DFT results

Calculations on MnCo3Pd (space group Imm2) with DFT-PBEsol (remark: doubtful) yield a formation energy per atom of 0.10 eV/atom.
Calculations on TiAl8 (space group #139) with HISS+SOC yield a mean atomic volume of 16.0 Å^3/atom.
With HSE06+BSE, we obtain for MnSe (space group P-3m1) (+2% biaxial strain in the (0001) plane) a reflectance R at λ = 589 nm of 21.59 % and a refractive index n (λ = 589 nm) of 2.736. In experiments on unstrained MnSe (Fm-3m), the refractive index is 3.12 (at 589 nm).
Calculations on wurtzite zinc telluride (+1.5% biaxial strain in the (11-20) plane) with TASK yield a theoretical band gap Eg of 2.36 eV. When ZnTe (P63mc) is measured, the band gap is 2.3 eV (nanostructure, micro-photoluminescence of single nanowires at room temperature).